SevenNet-l3i5 (machine-learned potential) predicts that intermetallic CaLaAg in I4mm, tetragonal (on the lattice of CaLaZn) has a shear modulus (VRH average) of 13.78 GPa, a Young's modulus (Voigt–Reuss–Hill average) of 36.40 GPa, a C$_{11}$ of 52.28 GPa, a C$_{12}$ of 25.31 GPa, a C$_{13}$ of 27.18 GPa and a C$_{33}$ of 42.12 GPa.
MACE-MPA-0 (machine-learned potential) predicts that the magnesium yttrium oxide Mg$_3$Y$_2$O$_6$ in R3m, rhombohedral has a shear modulus (VRH average) of 45.38 GPa, a Young's modulus (Voigt–Reuss–Hill average) of 118.3 GPa, a C$_{11}$ of 176.9 GPa, a C$_{12}$ of 98.01 GPa, a C$_{13}$ of 59.06 GPa and a C$_{33}$ of 137.6 GPa.
LDA predicts that the mercury zinc telluride Hg$_3$ZnTe$_4$ in R3m, rhombohedral has a shear modulus (VRH average) of 16.46 GPa, a Young's modulus (Voigt–Reuss–Hill average) of 44.85 GPa, a C$_{11}$ of 78.40 GPa, a C$_{12}$ of 42.86 GPa, a C$_{13}$ of 39.68 GPa and a C$_{33}$ of 86.49 GPa.
MACE-MPA-0 (machine-learned potential) gives the beryllium cadmium mercury telluride Be$_6$CdHgTe$_8$ in F$\bar{4}$3m, cubic a shear modulus (VRH average) of 30.64 GPa, a Young's modulus (Voigt–Reuss–Hill average) of 78.75 GPa, a C$_{11}$ of 89.08 GPa, a C$_{12}$ of 47.02 GPa, a C$_{44}$ of 39.44 GPa and a Poisson's ratio ν$_H$ in the Hill approximation of 0.285.
r2SCAN predicts that Ba1 Ge2 O6 Pb1 in Fm$\bar{3}$m, cubic (on the lattice of SrPbGe2O6) has a shear modulus (VRH average) of 139.8 GPa, a Young's modulus (Voigt–Reuss–Hill average) of 346.9 GPa, a C$_{11}$ of 354.1 GPa, a C$_{12}$ of 157.1 GPa and a C$_{44}$ of 176.8 GPa.
PET-OMat-S (machine-learned potential) gives ZnLi2SiTe4 in I-42m a shear modulus (VRH average) of 14.87 GPa, a Young's modulus (Voigt–Reuss–Hill average) of 38.26 GPa, a C$_{11}$ of 45.27 GPa, a C$_{12}$ of 25.38 GPa, a C$_{13}$ of 21.66 GPa and a C$_{33}$ of 42.11 GPa.
SevenNet-0 (machine-learned potential) gives intermetallic Ta$_3$Nb$_4$ in R3m, rhombohedral a shear modulus (VRH average) of 9.11 GPa, a Young's modulus (Voigt–Reuss–Hill average) of 26.90 GPa, a C$_{11}$ of 193.2 GPa, a C$_{12}$ of 172.1 GPa, a C$_{13}$ of 182.6 GPa and a C$_{33}$ of 190.7 GPa.
PET-MAD-S 1.6+D3(BJ) (machine-learned potential) gives Ba1 Ca1 P2 Se3 Te3 in P1, triclinic a shear modulus (VRH average) of 8.94 GPa, a Young's modulus (Voigt–Reuss–Hill average) of 24.07 GPa and a Poisson's ratio ν$_H$ in the Hill approximation of 0.345.
Experiment gives Ni3Fe (Pm-3m) a C11 of 246 GPa (298 K), a C12 of 148 GPa (298 K) and a C44 of 124 GPa (298 K). SevenNet-l3i5 (machine-learned potential) predicts that L12 Ni$_3$Fe in Pm$\bar{3}$m, cubic has a shear modulus (VRH average) of 85.63 GPa, a Young's modulus (Voigt–Reuss–Hill average) of 224.3 GPa, a C$_{11}$ of 266.0 GPa, a C$_{12}$ of 161.7 GPa, a C$_{44}$ of 119.4 GPa and a Poisson's ratio ν$_H$ in the Hill approximation of 0.310.
SevenNet-l3i5 (machine-learned potential) gives the cesium potassium tin fluoride CsKSnF$_6$ in P312, trigonal a shear modulus (VRH average) of 6.83 GPa, a Young's modulus (Voigt–Reuss–Hill average) of 17.87 GPa, a C$_{11}$ of 32.06 GPa, a C$_{12}$ of 19.41 GPa, a C$_{13}$ of 9.18 GPa and a C$_{33}$ of 15.52 GPa.
MACE-MPA-0 (machine-learned potential) predicts that Ag2CdGeTe3Se in Cm has a shear modulus (VRH average) of 10.99 GPa, a Young's modulus (Voigt–Reuss–Hill average) of 29.89 GPa, a Poisson's ratio ν$_H$ in the Hill approximation of 0.359, a longitudinal wave velocity of the polycrystalline aggregate of 2.986 km/s, a polycrystalline transverse sound velocity of 1.399 km/s and an elastic-constant Debye temperature T$_D$ of 147.9 K.
PBEsol predicts that As3 B4 Ga2 Sb3 in P3m1, trigonal has a shear modulus (VRH average) of 67.02 GPa, a Young's modulus (Voigt–Reuss–Hill average) of 162.3 GPa, a C$_{11}$ of 189.1 GPa, a C$_{12}$ of 46.28 GPa and a C$_{13}$ of 38.29 GPa.
EAM (force field) predicts that FePd3Ag in Cmcm has a shear modulus (VRH average) of 49.03 GPa, a Young's modulus (Voigt–Reuss–Hill average) of 134.4 GPa, a Poisson's ratio ν$_H$ in the Hill approximation of 0.370, a longitudinal wave velocity of the polycrystalline aggregate of 4.650 km/s, a polycrystalline transverse sound velocity of 2.111 km/s and an elastic-constant Debye temperature T$_D$ of 290.1 K.
PET-OMAD-S (machine-learned potential) gives intermetallic TiAl$_6$ in C2/m, monoclinic a shear modulus (VRH average) of 32.52 GPa, a Young's modulus (Voigt–Reuss–Hill average) of 86.78 GPa, a Poisson's ratio ν$_H$ in the Hill approximation of 0.334, a longitudinal wave velocity of the polycrystalline aggregate of 6.510 km/s, a polycrystalline transverse sound velocity of 3.248 km/s and an elastic-constant Debye temperature T$_D$ of 429.3 K.
PBEsol predicts that F6 Ge1 K1 Rb1 in P312, trigonal has a shear modulus (VRH average) of 8.11 GPa, a Young's modulus (Voigt–Reuss–Hill average) of 21.36 GPa, a C$_{11}$ of 43.52 GPa, a C$_{12}$ of 28.07 GPa and a C$_{13}$ of 10.85 GPa.
CHGNet 0.3.0 (machine-learned potential) gives intermetallic La$_2$Pd$_2$In in P4/mbm, tetragonal a shear modulus (VRH average) of 10.59 GPa, a Young's modulus (Voigt–Reuss–Hill average) of 30.18 GPa, a C$_{11}$ of 79.18 GPa, a C$_{12}$ of 59.55 GPa, a C$_{13}$ of 62.42 GPa and a C$_{33}$ of 80.35 GPa.
EAM (force field) predicts that intermetallic TiPt$_2$Al in P4/mmm, tetragonal (remark: doubtful: it relaxed to a cell whose proportions differ from the given one's by over 8%) has a shear modulus (VRH average) of 46.51 GPa, a Young's modulus (Voigt–Reuss–Hill average) of 128.5 GPa, a C$_{11}$ of 256.7 GPa, a C$_{12}$ of 128.8 GPa, a C$_{13}$ of 159.5 GPa and a C$_{33}$ of 214.4 GPa.
MACE-MPA-0 (machine-learned potential) gives intermetallic Mo$_3$Pt$_2$Cu$_3$ in R32, rhombohedral a shear modulus (VRH average) of 69.09 GPa, a Young's modulus (Voigt–Reuss–Hill average) of 189.1 GPa, a C$_{11}$ of 331.2 GPa, a C$_{12}$ of 188.3 GPa, a C$_{13}$ of 196.5 GPa and a C$_{33}$ of 332.0 GPa.
PET-OMat-S (machine-learned potential) predicts that MnCo2In in Fm-3m (on the lattice of MnCo2Al) has a shear modulus (VRH average) of 112.8 GPa, a Young's modulus (Voigt–Reuss–Hill average) of 305.6 GPa, a C$_{11}$ of 428.0 GPa, a C$_{12}$ of 313.7 GPa, a C$_{44}$ of 177.3 GPa and a Poisson's ratio ν$_H$ in the Hill approximation of 0.355.
PET-OMat-S (machine-learned potential) predicts that Cd3 Se2 Te3 Zn2 in Imm2, orthorhombic has a shear modulus (VRH average) of 16.95 GPa, a Young's modulus (Voigt–Reuss–Hill average) of 44.69 GPa, a Poisson's ratio ν$_H$ in the Hill approximation of 0.318, a longitudinal wave velocity of the polycrystalline aggregate of 3.422 km/s, a polycrystalline transverse sound velocity of 1.767 km/s and an elastic-constant Debye temperature T$_D$ of 187.8 K.
MACE-MPA-0 (machine-learned potential) gives intermetallic TaNbRu$_2$Ni$_4$ in Pmm2, orthorhombic a shear modulus (VRH average) of 104.7 GPa, a Young's modulus (Voigt–Reuss–Hill average) of 274.2 GPa, a Poisson's ratio ν$_H$ in the Hill approximation of 0.309, a longitudinal wave velocity of the polycrystalline aggregate of 5.847 km/s, a polycrystalline transverse sound velocity of 3.073 km/s and an elastic-constant Debye temperature T$_D$ of 431.8 K.
PET-OMat-S (machine-learned potential) predicts that Hg2 Mg2 S3 Se1 in R3m, rhombohedral has a shear modulus (VRH average) of 16.61 GPa, a Young's modulus (Voigt–Reuss–Hill average) of 44.81 GPa, a C$_{11}$ of 77.57 GPa, a C$_{12}$ of 38.89 GPa, a C$_{13}$ of 32.85 GPa and a C$_{33}$ of 79.69 GPa.
MACE-MPA-0 (machine-learned potential) predicts that intermetallic RhCoAl$_2$ in Fm$\bar{3}$m, cubic has a shear modulus (VRH average) of 103.0 GPa, a Young's modulus (Voigt–Reuss–Hill average) of 262.3 GPa, a C$_{11}$ of 299.9 GPa, a C$_{12}$ of 138.4 GPa, a C$_{44}$ of 121.3 GPa and a Poisson's ratio ν$_H$ in the Hill approximation of 0.273.
PET-OMat-S+D3(BJ) (machine-learned potential) predicts that Al4 As1 Sb3 in Pc, monoclinic has a shear modulus (VRH average) of 30.70 GPa, a Young's modulus (Voigt–Reuss–Hill average) of 78.29 GPa, a highest phonon frequency at q = 0 for the cell used in the calculation of 354.8 cm⁻¹, a ΔE relative to the I$\bar{4}$2m configuration of 3.785 meV/atom, a Poisson's ratio ν$_H$ in the Hill approximation of 0.275 and a Vickers hardness predicted by an empirical model of 4.635 GPa.
PET-OMat-S (machine-learned potential) predicts that intermetallic PdCdIn$_4$ in P4/mmm, tetragonal has a shear modulus (VRH average) of 15.17 GPa, a Young's modulus (Voigt–Reuss–Hill average) of 38.22 GPa, a C$_{11}$ of 59.53 GPa, a C$_{12}$ of 23.04 GPa, a C$_{13}$ of 19.37 GPa and a C$_{33}$ of 24.37 GPa.
PET-OMat-S (machine-learned potential) predicts that the thallium rhodium selenide TlRhSe$_2$ in R$\bar{3}$m, rhombohedral (on the lattice of KRhSe2) has a shear modulus (VRH average) of 22.19 GPa, a Young's modulus (Voigt–Reuss–Hill average) of 56.85 GPa, a C$_{11}$ of 100.2 GPa, a C$_{12}$ of 27.65 GPa, a C$_{13}$ of 31.11 GPa and a C$_{33}$ of 42.38 GPa.
PET-MAD-S 1.6 (machine-learned potential) gives As4 B1 In4 Sb1 in R3m, rhombohedral a shear modulus (VRH average) of 21.43 GPa, a Young's modulus (Voigt–Reuss–Hill average) of 57.04 GPa, a C$_{11}$ of 75.82 GPa, a C$_{12}$ of 45.16 GPa, a C$_{13}$ of 36.67 GPa and a C$_{33}$ of 125.0 GPa.
PET-MAD-S 1.6 (machine-learned potential) predicts that intermetallic Ag$_3$Al$_5$ in Pmmm, orthorhombic has a shear modulus (VRH average) of 24.86 GPa, a Young's modulus (Voigt–Reuss–Hill average) of 68.43 GPa, a Poisson's ratio ν$_H$ in the Hill approximation of 0.376, a longitudinal wave velocity of the polycrystalline aggregate of 4.622 km/s, a polycrystalline transverse sound velocity of 2.058 km/s and an elastic-constant Debye temperature T$_D$ of 273.1 K.
As measured, SnS (Pnma) has a shear modulus of 23.11 GPa (polycrystal, 97% dense, ultrasonic speeds) and a Young's modulus of 39.6 GPa (ultrasonic pulse echo). PET-OMat-S (machine-learned potential) predicts that the tin sulfide SnS in P$\bar{6}$m2, hexagonal has a shear modulus (VRH average) of 9.83 GPa, a Young's modulus (Voigt–Reuss–Hill average) of 27.60 GPa, a C$_{11}$ of 46.92 GPa, a C$_{12}$ of 42.19 GPa, a C$_{13}$ of 38.88 GPa and a C$_{33}$ of 131.9 GPa.
MACE-MPA-0 (machine-learned potential) predicts that Au1 Cu1 Hf1 Sn4 Zr1 in Pmm2, orthorhombic has a shear modulus (VRH average) of 35.80 GPa, a Young's modulus (Voigt–Reuss–Hill average) of 96.42 GPa, a Poisson's ratio ν$_H$ in the Hill approximation of 0.347, a longitudinal wave velocity of the polycrystalline aggregate of 3.911 km/s, a polycrystalline transverse sound velocity of 1.895 km/s and an elastic-constant Debye temperature T$_D$ of 230.1 K.
PET-OMAD-S (machine-learned potential) predicts that the hafnium scandium phosphide Hf$_3$ScP$_4$ in P3m1, trigonal has a shear modulus (VRH average) of 71.47 GPa, a Young's modulus (Voigt–Reuss–Hill average) of 181.9 GPa, a C$_{11}$ of 188.1 GPa, a C$_{12}$ of 89.68 GPa, a C$_{13}$ of 106.7 GPa and a C$_{33}$ of 225.7 GPa.
PET-OMat-S (machine-learned potential) gives Ge7 Si4 Sn3 in R3m, rhombohedral (R3m order with 29% unlike pairs) a shear modulus (VRH average) of 36.00 GPa, a Young's modulus (Voigt–Reuss–Hill average) of 89.06 GPa, a C$_{11}$ of 106.9 GPa, a C$_{12}$ of 30.56 GPa, a C$_{13}$ of 28.14 GPa and a C$_{33}$ of 121.0 GPa.